* trigonal Ti$_{2}$Pt$_{2}$Se$_{5}$Te$_{3}$ (P3m1): LDA DOS within ~0.4 eV of E$_{F}$ 0.574 states/eV per atom, highest spin magnetic moment among all atomic sites 0.000 μB
* CuPt-type PdAg, In$_{\mathrm{Pd}}$ center, 1 in 16: LDA (remark: doubtful) DOS within ~0.4 eV of E$_{F}$ 0.485 states/eV per atom
* monoclinic BaGaTaO$_{5}$(110) surface (C2/c), 10.7 Å film: r2SCAN+D3(BJ) conduction band minimum below the vacuum level 1.34 eV
* trigonal HfZr$_{3}$C$_{2}$S$_{2}$ (P3m1), Se$_{\mathrm{S}}$ center (next to 3 Hf and 3 Zr), 1 in 8: r²SCAN substitutional energy 0.80 eV
* cubic inverse perovskite Ca$_{3}$SiO: HSE06 calculated VBM–CBM gap 0.50 eV; vs measured: Ca3SiO (Pnma): band gap 0.87 eV (powder, diffuse reflectance)
* orthorhombic SeO$_{2}$ (selenium(IV) oxide) (P2$_{1}$2$_{1}$2$_{1}$), N$_{\mathrm{O}}$ center (1-fold site), 1 in 16: r2SCAN+rVV10 net μ$_{spin}$ per cell 1 μB, highest spin magnetic moment among all atomic sites 0.663 μB
* rhombohedral Y$_{2}$Ir$_{3}$Rh (R$\bar{3}$m): r²SCAN volume 17.8 Å^3/atom
* AuIn2 (Fm-3m), (311) surface, 5.9 Å film: PBEsol vacuum work function 4.22 eV